Computed values

PET-MAD-S 1.6 (machine-learned potential) run on Ge5SiN8 (space group I-4) finished: average volume per atom = 10.9 Å³/atom
PBEsol+D3(BJ) run on trigonal Cd3Se2Te (space group P3m1), under biaxial strain of +2% in the (0001) plane finished: average volume per atom = 29.5 Å³/atom
AM05 run on tetragonal yttrium tantalate (YTaO4) (space group P-4m2) finished: average volume per atom = 11.3 Å³/atom; vs experimental value: YTaO4 (P2/c): volume = 12.21 Å³/atom (diffraction)
r2SCAN meta-GGA run on alpha-tin finished: average volume per atom = 35.4 Å³/atom; vs experimental value: volume = 34.19 Å³/atom (diffraction)
r2SCAN meta-GGA run on rhombohedral Al7PAs6 (space group R3) finished: average volume per atom = 22.5 Å³/atom
PET-OMAD-S (machine-learned potential) run on hexagonal magnesium telluride (MgTe) (space group P6_3/mmc), at p = 4 GPa finished: average volume per atom = 28.6 Å³/atom; vs experimental value: MgTe (P63mc) at ambient pressure: volume = 32.42 Å³/atom (diffraction)
DFT (PBE) run on α-quartz SiO2 (space group P3221), -1.2% uniaxial strain along [0001] finished: average volume per atom = 13.3 Å³/atom; vs experimental value: unstrained SiO2 (P3221): volume = 12.55 Å³/atom (diffraction)
PET-OMAD-S (machine-learned potential) run on orthorhombic vanadium pentoxide (V2O5) (space group Pmmn), under uniaxial strain of -1% in the [100] direction (remark: doubtful: it relaxed to a cell whose proportions differ from the given one's by over 8%) finished: average volume per atom = 12.8 Å³/atom; vs experimental value: unstrained V2O5 (Pmmn): volume = 12.65 Å³/atom (diffraction)